Calculated properties

Q: What does PBE+D3(BJ) give for orthorhombic Cs2HgSe2 (Pbam)?
A: The hole effective mass (harmonic mean over directions) is 2.928 m0.

Task: estimate the PBE0@PBE result for tetragonal ordered Hf0.25Zr0.75O2 (P-4m2).
Answer: calculated E_gap 6.9 eV

Measurements on ScN (Fm-3m) find a band gap of 0.9 eV.
Task: estimate the DFT-HSE06 result for h-ScN (P63/mmc).
Answer: calculated E_gap 1.5 eV

Q: What does DFT-PBEsol give for a nanosheet of PdSeO3?
A: The ionization potential (IP) is 5.3 eV.

Task: estimate the RPBE result for monoclinic IrPtGeSi (P21/m) (-1.5% strain applied along the [010] axis).
Answer: electronic density of states near the Fermi level (within about 0.2 eV) 0.151 states/eV per atom

Task: estimate the DFT-PBEsol result for orthorhombic La2AuCuSe4 (Pma2) (remark: doubtful: the differences between the cells may be largely numerical noise or rounding).
Answer: electron effective mass 0.43 m0

Q: What does PET-OMAD-S (machine-learned potential) give for GaAl3As4 (Cm) (Cm order with 46% unlike pairs)?
A: The atomic volume is 23 Å³ per atom.

Task: estimate the DFT-PBEsol result for tetragonal ordered SnHf0.5Zr0.5O3 (P4/mmm).
Answer: atomic volume 14 Å³ per atom

Task: estimate the AM05 result for monoclinic NaOH (P21/m).
Answer: Voigt–Reuss–Hill shear modulus 16.34 GPa, Hill Young's modulus EH 39.50 GPa, νH 0.209, aggregate compressional wave velocity VP 4.671 km s⁻¹ and vt (polycrystal) 2.834 km s⁻¹

Q: What does WC give for AuCu3 (P-6m2)?
A: The electronic density of states near the Fermi level (within about 0.2 eV) is 0.308 states/eV per atom and the avg. Fermi velocity vF is 10.57 10⁵ m/s.

In experiments on unstrained SrTiO3 (perovskite, Pm-3m), the smallest direct gap is 3.75 eV (ellipsometry).
Q: What does rSCAN give for cubic SrTiO3 (Pm-3m) (+1.6% uniaxial strain along [111], other dimensions held)?
A: The calculated smallest direct gap is 2.571 eV.

In experiments on unstrained PbSe0.5Te0.5 (alloy, Fm-3m), the band gap is 0.3 eV (300 K, optical gap).
Q: What does HSE06@PBE give for tetragonal ordered PbSe0.5Te0.5 (P4mm) (+1% strain along [001], no Poisson relaxation)?
A: The calculated smallest direct gap is 0.817 eV.

Q: What does DFT-PBEsol give for BN (F-43m) (-1.5% uniaxial strain along [111])?
A: The min. optical phonon freq. at Γ (imag. as negative) is 1054 cm⁻¹.

Q: What does DFT-r2SCAN give for trigonal CoNiCu2 (P3m1)?
A: The electronic density of states near the Fermi level (within about 0.2 eV) is 0.538 states/eV per atom, the electron spin polarization in an energy window around EF is -41.59 % and the maximum spin magnetic moment on a single atom is 1.852 μB.

Task: estimate the DFT-PBEsol result for hexagonal Ni2In (P63/mmc) (2 GPa) (remark: doubtful).
Answer: electronic density of states near the Fermi level (within about 0.2 eV) 0.660 states/eV per atom

Q: What does DFT-PBEsol give for tetragonal ordered CsSn0.5Ge0.5Br3 (P4/mmm)?
A: The lattice parameter a is 5.631 Å, the c-axis length is 22.42 Å, the volumetric mass density is 4.375 g/cm³ and the average nearest-neighbour interatomic distance is 3.011 Å.

Q: What does DFT-PBEsol give for hexagonal Nb4VN5 (P-6m2) ((0001) in-plane biaxial strain of +1%)?
A: The atomic volume is 10 Å³ per atom.

Task: estimate the DFT (LDA) result for tetragonal ordered CdSe0.5Te0.5 (P4/mmm) (1.5 GPa).
Answer: electronic density of states near the Fermi level (within about 0.2 eV) 0.411 states/eV per atom, avg. Fermi velocity vF 4.727 10⁵ m/s, Voigt–Reuss–Hill shear modulus 31.75 GPa, Hill Young's modulus EH 83.50 GPa, C11 115.6 GPa and C12 68.74 GPa

In the lab, NiSi (Pnma) shows a highest zone-centre phonon of 398 cm⁻¹ (film, Raman scattering at room temperature).
Q: What does DFT-PBEsol give for orthorhombic NiSi (Pmmn) (remark: without LO-TO splitting)?
A: The highest-frequency Γ mode without LO–TO splitting is 413 cm⁻¹.

Task: estimate the DFT-PBE result for trigonal PdNi2 (P-3m1).
Answer: electronic density of states near the Fermi level (within about 0.2 eV) 1.621 states/eV per atom, avg. Fermi velocity vF 2.602 10⁵ m/s, electron spin polarization in an energy window around EF -76.47 % and maximum spin magnetic moment on a single atom 0.725 μB

Q: What does WC give for orthorhombic ordered HgSe0.5Te0.5 (Pmmm)?
A: The calculated E_gap is 0.0 eV.

Experiment gives unstrained CaF2 (fluorite, Fm-3m) a highest zone-centre phonon of 323 cm⁻¹ (single crystal, 300 K, Raman spectroscopy).
Task: estimate the DFT-PBE result for tetragonal CaF2 (P42/mnm) ((001) in-plane biaxial strain of +3.6%) (remark: without LO-TO splitting).
Answer: highest-frequency Γ mode without LO–TO splitting 381 cm⁻¹

Q: What does SevenNet-l3i5 (machine-learned potential) give for orthorhombic NbCd (Pmma)?
A: The atomic volume is 19 Å³ per atom.

Task: estimate the DFT-PBE result for rhombohedral ordered Mg0.5Zn0.5O (R3m) ((10-10) in-plane biaxial strain of -2.25%).
Answer: electron effective mass 0.25 m0